Calculations on Au2 Ba1 Bi4 (Cmmm, orthorhombic) with r2SCAN+D3(BJ) yield a formation energy of -0.32 eV/atom. Calculations on NaCl-type cadmium selenide (+1.5% uniaxial strain along [001]) with MACE-MPA-0 (machine-learned potential) yield a volume per atom of 23.8 Å³/atom. Experiment gives unstrained CdSe (P63mc) a volume of 28.05 Å³/atom (diffraction). With PBEsol, we obtain for ordered Hf<sub>0.75</sub>Zr<sub>0.25</sub>O<sub>2</sub> (P-4m2, tetragonal) a computed E<sub>g</sub>^dir of 4.340 eV. Calculations on Sc4AsSe4 (C2/m) with PBEsol yield a formation energy of -1.70 eV/atom. With HSE06, we obtain for AlMo (I41/amd) a computed E<sub>gap</sub> of 0.00 eV. With SevenNet-0 (machine-learned potential), we obtain for F2 Ga1 H4 Y1 (I4/mmm, tetragonal) a lowest zone-centre optic mode frequency (negative when imaginary) of -364.1 1/cm. With CHGNet 0.3.0 (machine-learned potential), we obtain for BiNiO<sub>3</sub> (bismuth nickelate) (R3m, rhombohedral) a bulk modulus B of 80 GPa. Calculations on Ag3 Se4 Te1 (Cmmm, orthorhombic) (+1% uniaxial strain along [001]) with PET-OMat-S (machine-learned potential) (remark: doubtful: the cells may differ in a second way, such as a distortion that only some of them made, so their differences needn't come from the stated change) yield a volume per atom of 23.0 Å³/atom. With rigid-ion Morse (force field), we obtain for Ba4SrO5 (I4/m) (remark: without LO-TO splitting) a highest phonon wavenumber at q = 0 (without LO–TO splitting) of 384 1/cm. Calculations on C4 Cr2 Nb1 Ta1 (Cmmm, orthorhombic) with PBEsol+DMFT yield a computed E<sub>gap</sub> of 0.00 eV. Calculations on MoRu2Al6 (Fmmm) with LDA (remark: doubtful: it includes the strain energy of another functional's geometry) yield a formation energy of -0.45 eV/atom. Calculations on ThCr2Si2-type NpFe<sub>2</sub>Ge<sub>2</sub> with PBEsol+SOC (remark: doubtful) yield a DOS within ~0.2 eV of E<sub>F</sub> of 1.913 states/eV per atom and a highest spin magnetic moment among all atomic sites of 0.014 μ_B. With PBEsol, we obtain for Al3 Co4 Ge1 (P4/mmm, tetragonal) (at 10 GPa) a net spin moment of 0.14 μ_B/atom. Calculations on Ag6 Mn1 Ti1 (P4/mmm, tetragonal) with r²SCAN yield a net spin moment of 0.84 μ_B/atom. Calculations on Fe5 Hf4 Sc1 (P4/mmm, tetragonal) with TPSS yield a DOS within ~0.2 eV of E<sub>F</sub> of 0.290 states/eV per atom. Calculations on Sc2MnAg (P4/mmm) with vdW-DF-cx yield a DOS within ~0.2 eV of E<sub>F</sub> of 0.910 states/eV per atom, a Fermi-surface average of v<sub>F</sub> of 3.012 10⁵ m/s, a spin polarization around the Fermi energy of -46.94 % and a highest spin magnetic moment among all atomic sites of 1.254 μ_B. Calculations on Ca2 Mg1 O6 Rh1 (R-3, rhombohedral) (-3.6% biaxial strain in the (0001) plane, other dimensions held) with PBEsol (remark: not the ground state) yield a DOS within ~0.2 eV of E<sub>F</sub> of 0.658 states/eV per atom and a highest spin magnetic moment among all atomic sites of 0.000 μ_B. With r²SCAN, we obtain for Ag2 Cu1 Pd1 Sn2 (Immm, orthorhombic) (remark: doubtful: it includes the strain energy of another functional's geometry) a formation energy of -0.05 eV/atom. Calculations on Co2 Fe5 Ni1 (Cmm2, orthorhombic) (-1% uniaxial strain along [100]) with EAM (force field) yield a volume per atom of 11.5 Å³/atom. With PBEsol+SOC, we obtain for Ba6 Mn2 N6 O1 (R-3, rhombohedral) a net spin moment of 0.13 μ_B/atom. With r2SCAN+D3(BJ), we obtain for C8H8BrNO2 (P21) (+2.25% shear strain between [100] and [010]) a computed E<sub>gap</sub> of 2.61 eV. With HSE06, we obtain for tetragonal ZnV<sub>2</sub>O<sub>4</sub> (+2% biaxial strain in the (100) plane) a net spin moment of 0.00 μ_B/atom. Calculations on Ga1 Ni1 Zr2 (P4/mmm, tetragonal) with MACE-MPA-0 (machine-learned potential) yield a formation energy of -0.42 eV/atom. With SevenNet-0 (machine-learned potential), we obtain for Co2 Ni2 Pt3 (I4mm, tetragonal) (remark: without LO-TO splitting) a highest phonon wavenumber at q = 0 (without LO–TO splitting) of 238 1/cm. With r²SCAN, we obtain for Co1 Y3 Zn2 (P4/mmm, tetragonal) a spin polarization around the Fermi energy of -6.46 % and a highest spin magnetic moment among all atomic sites of 1.538 μ_B. With PBEsol, we obtain for F8 In1 Li2 Ni1 (Cmmm, orthorhombic) (at 3 GPa) (remark: doubtful) an effective mass of electrons of 2.94 m_e. Calculations on Ag1 Ti2 (I4/mmm, tetragonal) with mBEEF yield a volume per atom of 16.9 Å³/atom. With HSE06+D3, we obtain for Cl6 Ga1 Tl1 (C2, monoclinic) an average nearest-neighbor distance at the 6-coordinate Tl site of 2.590 Å. Calculations on Ag4 Al1 Sc5 (P4/mmm, tetragonal) with r2SCAN+SOC (remark: doubtful: it includes the strain energy of another functional's geometry) yield a formation energy of -0.33 eV/atom. With HISS, we obtain for Cu3 In3 Ni4 (P2/m, monoclinic) a DOS within ~0.2 eV of E<sub>F</sub> of 0.342 states/eV per atom. Calculations on Fe1 O1 Sn2 Ti5 (Cm, monoclinic) with HSE06 yield a net spin moment of 0.39 μ_B/atom. Calculations on Be5Fe (F-43m) (spins ferromagnetic) with mTASK yield a DOS within ~0.4 eV of E<sub>F</sub> of 0.361 states/eV per atom, a spin polarization around the Fermi energy of -68.19 % and a highest spin magnetic moment among all atomic sites of 2.386 μ_B.